Computed values

At the GGA-PBEsol level, CoRuAl₂ [#123] (1 + 1 superlattice) shows a formation energy of -0.62 eV/atom.
At the PET-OMat-S (machine-learned potential) level, W₂PdB₂ [#71] shows a formation energy of -0.18 eV/atom.
At the GGA-PBEsol level, tetragonal rutile tin dioxide shows a calculated smallest direct gap of 0.837 eV. Experimentally, SnO2 (P42/mnm) has a band gap of 3.6 eV (300 K, optical).
According to LDA, LiRhGa₂ [#225] has a volume of 13.1 Å³/atom. When LiRhGa2 (Fm-3m) is measured, the volume is 13.55 Å³/atom (diffraction).
At the GGA-PBE level, magnesium metagermanate (MgGeO₃) [#167] shows a volume of 11.6 Å³/atom. Experimentally, MgGeO3 (C2/c) has a volume of 10.88 Å³/atom (293 K, diffraction).
According to LDA, AlBNP [#156] (-0.5% uniaxial strain along [11-20]) has a mean electron effective mass of 0.42 m_e.
According to r²SCAN, NiAgCu₂ [#123] (remark: without LO-TO splitting) has a highest zone-center phonon frequency of 240 cm-1.
At the HSE06 level, ZrSiC₂ [#156] shows a calculated smallest direct gap of 1.581 eV.
At the r²SCAN level, TiCuAl₂ [#156] shows a volume of 15.0 Å³/atom.
According to GGA-PBEsol, InAl₂P₂As [#119] has a transverse speed of sound in a polycrystal of 3.231 km/s and an elastic Debye temperature of 377.9 K.
According to r²SCAN, TiMo2Al [P4/mmm] has an elastic Debye temperature of 449.9 K.
According to TPSS, rock-salt hafnium carbide [#225] has a density of states within about 0.4 eV of the Fermi level of 0.146 states/eV per atom.
At the GGA-PBEsol level, MAX-phase Ti₂CGe (+1.5% uniaxial strain along [0001]) shows a calculated band gap of 0.00 eV. In experiments on unstrained Ti2CGe (P63/mmc), the band gap is 0 eV (a metal, no gap).
At the RPBE level, K₂Pt [#225] shows a calculated smallest direct gap of 1.594 eV.
According to r²SCAN, WCu₂Pt [#123] has a resistivity times mean free path, ρλ (mean over directions) of 6.942 10⁻¹⁶ Ω m², a resistivity times mean free path, ρλ (in the basal plane) of 5.438 10⁻¹⁶ Ω m², a resistivity times mean free path, ρλ (along c) of 15.55 10⁻¹⁶ Ω m², a Poisson's ratio (Hill average) of 0.423, a longitudinal speed of sound in a polycrystal of 4.170 km/s and a transverse speed of sound in a polycrystal of 1.523 km/s.
At the GGA-PBEsol level, B3 aluminum phosphide (+0.5% biaxial strain in the (001) plane) shows a density of 2.333 g/cm³, a mean distance to the nearest neighbour of 2.375 Å, a shortest distance from P to its first shell of neighbours of 2.375 Å, a longest distance from P to its first shell of neighbours of 2.375 Å and a strain normal to the (001) plane of -0.523 %. As measured, unstrained AlP (cubic, F-43m) has a density of 2.4 g/cm³ (300 K).